First-principles data

AgSc$_{2}$In (space group Pmmm, #47) by MACE-MPA-0 (machine-learned potential) (remark: without LO-TO splitting) → top zone-centre optical mode 183 cm^-1
HgF2 (space group Fm-3m) by r²SCAN → atomic volume 14 Å³ per atom; vs measured: volume = 14.17 Å³/atom (diffraction)
SrNiSO$_{6}$ (space group P312, #149) by GGA-PBEsol (remark: doubtful) → total (electronic + ionic) dielectric constant 12
Hf2Ta3MoC6 (space group P-3m1) by SCAN → calculated bandgap energy 0.0 eV
InGa$_{2}$Al$_{2}$N$_{5}$ (space group Cm, #8) by r²SCAN → average bond length from Ga to its 4 closest atoms 1.960 angstrom, average bond length from In to its 4 closest atoms 2.132 angstrom
CsRb2Mg3H9 (space group R3m) by PET-OMAD-S+D3(BJ) (machine-learned potential) → bulk modulus K 28 GPa
CaAl$_{2}$Si$_{2}$O$_{8}$ (space group P$\bar{3}$, #147) by SevenNet-l3i5 (machine-learned potential) → ΔE$_{f}$ -3.0 eV/atom; vs measured: CaAl2Si2O8 (anorthite, P-1): formation enthalpy = -4234 kJ/mol, or -3.3756 eV/atom (298.15 K)
Sr3SeTe2 (space group P-3m1) by HSE → calculated bandgap energy 2.5 eV
Mg3PtZn3Ge2 (space group P-62m) by HISS → atomic volume 17 Å³ per atom
Li$_{2}$BaSe$_{2}$ (space group I4/mmm, #139) by PBEsol+D3 → calculated minimum direct band gap 1.536 eV
Al$_{2}$S$_{2}$BrI (space group Pmm2, #25) by optB88-vdW → calculated bandgap energy 1.8 eV
ScAlO3 (space group R3c) by GGA-PBEsol → ⟨ε$_{∞}$⟩ 4.229, long-wavelength index of refraction (isotropic average) 2.057, Δn (n$_{e}$ − n$_{o}$) -0.063